First-principles data

When mercury(II) telluride (HgTe) in F-43m, #216 is calculated with PBE, the cell volume per atom is 36.7 Å^3/atom. Measurements on it find a volume of 33.85 Å³/atom (diffraction).
When PtNiTe2 in R3m, #160 (+1.5% biaxial strain in the (0001) plane) is calculated with r2SCAN+rVV10, the mean density of states in a window of roughly ±0.2 eV centred on EF is 0.501 states/eV per atom and the ⟨vF⟩ is 7.205 10⁵ m/s.